Computed values

Within optB88-vdW, ordered GeS₀.₁₂₅Te₀.₈₇₅ (Pmmm, No. 47) is found to have a volume of 27.4 Å³ per atom.
Within PBE+D3(BJ), WMoSSe₃ (P3m1, No. 156) is found to have a volume of 19.2 Å³ per atom.
ScInAlGaO6 (R3) was studied in DFT-PBEsol, where its volume equals 10.6 Å³ per atom.
Within MACE-MPA-0 (machine-learned potential), Ga3Sb2As (Imm2) is found to have a volume of 27.7 Å³ per atom.
Within DFT (LDA), MoTiN₂ (P6̄m2, No. 187) is found to have a volume of 9.3 Å³ per atom.
yttrium hexaboride (YB₆) (Pm3̄m, No. 221) was studied in optB88-vdW, where its volume equals 9.8 Å³ per atom.
BaCaZr2O6 (Cmmm) was studied in MACE-MPA-0 (machine-learned potential), where its volume equals 14.7 Å³ per atom.
HfTi₂VO₈ (Pmmm, No. 47) (under uniaxial strain of -1% in the [001] direction) was studied in CHGNet 0.3.0 (machine-learned potential), where its volume equals 11.0 Å³ per atom.
Al7As4Sb3 (R3m) (-3% biaxial strain in the (0001) plane) was studied in DFT-PBE, where its volume equals 25.2 Å³ per atom.
RhPt (R3̄m, No. 166) ((0001) plane strained biaxially by -1.6%) was studied in DFT-PBEsol, where its volume equals 14.0 Å³ per atom.
TaVWN₃ (Amm2, No. 38) (under uniaxial strain of +2.4% in the [001] direction) was studied in DFT (r2SCAN), where its volume equals 10.1 Å³ per atom.
Within DFT-PBE, TaNb₂N₃ (P6̄m2, No. 187) is found to have a volume of 10.9 Å³ per atom.
Within DFT (r2SCAN), Al₂GaN₃ (P3m1, No. 156) is found to have a volume of 10.7 Å³ per atom.
Within DFT-PBE, Sr₂NbTiO₆ (I4/m, No. 87) is found to have a volume of 12.8 Å³ per atom.
Within DFT-PBEsol, titania-II is found to have a volume of 10.2 Å³ per atom. Measurements on TiO2 (P42/mnm) find a volume of 10.41 Å³/atom (diffraction).
Within DFT (LDA), GeScSb₃S₇ (P3m1, No. 156) (under uniaxial strain of -1% in the [0001] direction) is found to have a volume of 21.4 Å³ per atom.
Within CHGNet 0.3.0 (machine-learned potential), 4H-Si (P63/mmc) is found to have a volume of 20.3 Å³ per atom. In the lab, Si (Fd-3m) shows a volume of 20.02 Å³/atom (300 K, diffraction).
Within DFT (LDA), Sn3SeTe2 (P-3m1) is found to have a volume of 29.3 Å³ per atom.
vacancy-ordered double perovskite Rb₂MoCl₆ was studied in MACE-MPA-0 (machine-learned potential), where its volume equals 30.9 Å³ per atom.
Within PET-MAD-S 1.6 (machine-learned potential), PbGeSi₁₄ (P4̄2m, No. 111) ((100) plane strained biaxially by +1%) is found to have a volume of 21.6 Å³ per atom.
KNaH₂O₂ (Pm, No. 6) was studied in SevenNet-l3i5+D3(BJ) (machine-learned potential), where its volume equals 13.3 Å³ per atom.
Sr₄PdPb (Pmn2₁, No. 31) (under uniaxial strain of -3.6% in the [010] direction) was studied in DFT-PBE, where its volume equals 36.7 Å³ per atom.
antifluorite silver(I) telluride (Fm3̄m, No. 225) was studied in r²SCAN+rVV10, where its volume equals 24.5 Å³ per atom. Experiment gives Ag2Te (P21/c) a volume of 22.61 Å³/atom (diffraction).
Within PET-OMat-S (machine-learned potential), Fe₃Co₂O₅ (R3̄m, No. 166) (under uniaxial strain of -1.5% in the [0001] direction) (remark: doubtful: it relaxed to a cell whose proportions differ from the given one's by over 8%) is found to have a volume of 10.3 Å³ per atom.
CuCdInO3 (P3m1) (at 15 GPa) was studied in DFT-PBEsol, where its volume equals 11.0 Å³ per atom.
Within DFT-PBE, HfTiTaN₃ (P3m1, No. 156) is found to have a volume of 10.6 Å³ per atom.
Within PET-MAD-S 1.6+D3(BJ) (machine-learned potential), 2H-zinc(II) sulfide is found to have a volume of 19.3 Å³ per atom. When ZnS (P63mc) is measured, the volume is 19.81 Å³/atom (diffraction).
Within SevenNet-0 (machine-learned potential), ilmenite-type ZnSiO3 (R-3) is found to have a volume of 9.4 Å³ per atom. Experiment gives ZnSiO3 (C2/c) a volume of 11.05 Å³/atom (diffraction).
PbZnSe₂ (P3m1, No. 156) was studied in DFT (LDA), where its volume equals 24.7 Å³ per atom.
Within GFN1-xTB (tight binding), cooperite (platinum monosulfide) ((001) plane strained biaxially by +1%) (remark: doubtful: it relaxed to a cell whose proportions differ from the given one's by over 8%) is found to have a volume of 18.8 Å³ per atom. As measured, unstrained PtS (P42/mmc) has a volume of 18.36 Å³/atom (diffraction).
Within DFT-PBEsol, SnSi₂O₆ (C222, No. 21) is found to have a volume of 16.3 Å³ per atom.
Within PET-MAD-S 1.6 (machine-learned potential), ordered Ga₀.₆Al₀.₄N (I4̄m2, No. 119) is found to have a volume of 11.0 Å³ per atom.